Calculated properties

normal spinel magnesium aluminate; r²SCAN; a-axis lattice constant 8.078 angstrom; ρ_calc 3.585 g cm⁻³; average nearest-neighbor distance 1.919 angstrom; shortest Mg nearest-neighbour distance 1.939 angstrom; first-shell Mg bond distance (max.) 1.939 angstrom; vs measured: a = 8.083 Å (spinel, quenched from 1473 K, X-ray diffraction), density = 3.58 g/cm³ (293 K)
SnSbTe3 (space group P21/m, No. 11); r2SCAN+rVV10; ρ_calc 6.391 g cm⁻³; average nearest-neighbor distance 3.000 angstrom; a-axis lattice constant 7.303 angstrom; cell parameter along the b axis 4.260 angstrom; cell parameter along the c axis 10.41 angstrom; conventional unit cell angle β 90.52 °
CuAcOTe (space group P4/nmm, No. 129), -1% biaxial strain in the (001) plane; r²SCAN; mean atomic volume 21.7 Å3/atom
Au2IrCoSr8 (space group I4/mmm, No. 139); BLYP; mean atomic volume 35.4 Å3/atom
GaRh2BaAs (space group I4mm, No. 107), -0.5% biaxial strain in the (100) plane; SevenNet-0 (machine-learned potential); E_strained − E_unstrained 0.250 meV atom⁻¹; average in-plane stress (tensile positive) -0.369 GPa
ordered Sc0.25In0.25Al0.5N (space group C2/m, No. 12); PET-OMat-S (machine-learned potential); ΔHf -0.95 eV/atom
CoPdCu2N (space group P4/mmm); GGA-PBEsol; elastic stiffness coefficient c13 152.8 GPa; elastic stiffness coefficient c33 372.3 GPa; elastic stiffness coefficient c44 74.67 GPa; largest on-site spin moment 1.192 Bohr magnetons; Poisson's ratio νH in the Hill approximation 0.335; isotropic aggregate VP 5.749 km s⁻¹
Al2CuAgO4 (space group P-6m2, No. 187); r2SCAN+rVV10; theoretical minimum vertical band gap 2.301 eV
Ga4BAs5 (space group R3m, No. 160); r2SCAN+rVV10; mean atomic volume 20.7 Å3/atom
HfZr2Ti6CN2 (space group Cm); DFT-LDA; density of electronic states g(E) within roughly 0.4 eV on either side of the Fermi level 0.692 states/eV per atom
AlYTe2 (space group Pm, No. 6); r²SCAN (remark: doubtful: the gap is so narrow that the bands may be crossed or inverted); theoretical bandgap energy 0.11 eV
MgZr3Ti2 (space group P4/mmm); r²SCAN; mean atomic volume 21.3 Å3/atom
PdScF6 (space group P-1, No. 2); r²SCAN (remark: doubtful); cell parameter along the b axis 5.121 angstrom
SrMgAl4 (space group Cmmm); GGA-PBEsol; theoretical bandgap energy 0.00 eV
InRh2Ta2 (space group I4/mmm, No. 139); PET-OMAD-S (machine-learned potential) (remark: without LO-TO splitting); ω_max(Γ) 192 cm⁻¹
In6ZrSc (space group P4/mmm, No. 123); r²SCAN; phonon-induced electrical resistivity parallel to the basal plane at 300 K 19.49 μΩ-cm; phonon-limited resistivity along the c axis at 300 K 16.47 μΩ-cm; λep 0.392; electron mean free path at 300 K 9.452 nm
BaY2O4 (barium yttrium oxide) (space group Cmcm, No. 63); DFT-LDA (remark: doubtful: it includes the strain energy of another functional's geometry); ΔHf -3.67 eV/atom
YZrNi4Al2 (space group P-6m2); r2SCAN+rVV10; mean atomic volume 15.3 Å3/atom
ordered InBr2I0.5Cl0.5 (space group Cm, No. 8); HSE06+D3; ρ_calc 4.441 g cm⁻³; average nearest-neighbor distance 2.664 angstrom; a-axis lattice constant 6.832 angstrom; cell parameter along the b axis 11.84 angstrom; cell parameter along the c axis 6.977 angstrom; conventional unit cell angle β 109.5 °
SrHOI (space group P63mc, No. 186), at 6 GPa; r²SCAN (remark: without LO-TO splitting); ω_max(Γ) 3727 cm⁻¹
Cu3Ni2 (space group R-3m, No. 166); rev-vdW-DF2; theoretical bandgap energy 0.00 eV
MnP-type NiSi (space group Pnma), -2% uniaxial strain along [001]; r²SCAN; mean atomic volume 11.8 Å3/atom; vs measured: unstrained NiSi (Pnma): volume = 12.10 Å³/atom (diffraction)
Al2PbMn (space group I4/mmm, No. 139); r²SCAN; density of electronic states g(E) within roughly 0.2 eV on either side of the Fermi level 0.370 states/eV per atom; mean Fermi velocity ⟨vF⟩ 9.641 10⁵ m/s; spin polarization near EF 6.28 %; largest on-site spin moment 4.014 Bohr magnetons
Ag3Cu3O2 (space group P1, No. 1); MS-B86bl (remark: doubtful: it includes the strain energy of another functional's geometry); ΔHf -0.02 eV/atom